First-principles data

When L12 Fe3Ga in Pm-3m (+4.5% shear strain between [001] and [110]) is calculated with PBEsol, the N(E) within ~0.2 eV of E_F is 0.564 states/eV per atom, the ⟨v_F⟩ is 2.593 10⁵ m/s, the spin polarisation near the Fermi level is -0.93 %, the largest single-site spin moment (m_max) is 2.339 μ_B, the total energy per atom referenced to zero strain is 9.996 meV per atom and the σ_shear is 6.103 GPa. As measured, unstrained Fe3Ga (Fm-3m) has an ordered moment of 1.7 μB (for Fe).
When copper indium gallium oxide (Cu2InGaO4) in P-6m2 is calculated with PBEsol, the bulk modulus is 146 GPa.
When CaZnSe2 in R-3m is calculated with SG4, the reciprocal of the direction-averaged inverse hole effective mass is 0.314 m_0, the modulus of rigidity (Hill average) is 25.89 GPa, the Young's modulus E in the Hill approximation is 68.60 GPa, the stiffness matrix element C11 is 99.79 GPa and the stiffness matrix element C12 is 52.51 GPa.
When barium strontium iron sulfide (BaSrFe2S6) in Fm-3m is calculated with HSE06, the magnetic moment is 0.95 μB per atom.
We ran r²SCAN+SOC on intermetallic BaPdZn2 in R-3m and found that its N(E) within ~0.2 eV of E_F is 0.573 states/eV per atom and its ⟨v_F⟩ is 5.084 10⁵ m/s.
We ran PBEsol+DMFT on intermetallic Pt3Ni2Au in P4/mmm (at a pressure of 10 GPa) and found that its largest persistent d-electron local moment in the paramagnet is 0.325 μ_B, its instantaneous d-shell moment (maximum over sites) is 1.055 μ_B and its quasiparticle mass enhancement 1/Z is 1.483.
When gold copper silicide (AuCuSi) in F-43m is calculated with SCAN+rVV10, the cell volume per atom is 15.2 Å³/atom.
When Ti3STe5 in P3m1 is calculated with BEEF-vdW, the cell volume per atom is 27.5 Å³/atom.
When intermetallic CuAl in P4mm is calculated with PBEsol, the cell volume per atom is 13.2 Å³/atom. In experiments on CuAl (C2/m), the volume is 14.03 Å³/atom (diffraction).
We ran PBEsol on NbH in Cccm and found that its ΔH_f is -0.31 eV per atom.
When intermetallic Ca2Pd3Au in R-3m is calculated with HSE06 (remark: without LO-TO splitting), the top zone-centre optical mode is 228 cm⁻¹.
When cobalt germanide (CoGe2) in Cmce (strained +1.8% in shear between [001] and [100]) is calculated with r²SCAN, the avg. NN distance r_NN is 2.437 angstrom, the shortest Ge nearest-neighbour distance is 2.429 angstrom and the maximum distance from Ge to its first-shell neighbors is 2.985 angstrom.
We ran PET-OMat-S (machine-learned potential) on InBPAs in Pmm2 and found that its Debye temperature Θ_D from the average sound velocity is 281.5 K.
We ran r²SCAN+rVV10 on NbFe4Pd in F-43m and found that its cell volume per atom is 13.1 Å³/atom.
We ran LDA on sodium molybdenum thallium fluoride (NaMoTl2F6) in Fm-3m ((111) in-plane biaxial strain of +2%) and found that its magnetic moment is 0.30 μB per atom.
When bismuth aluminum oxide (BiAlO3) in R-3 is calculated with SCAN (remark: doubtful: it includes the strain energy of another functional's geometry), the ΔH_f is -2.26 eV per atom.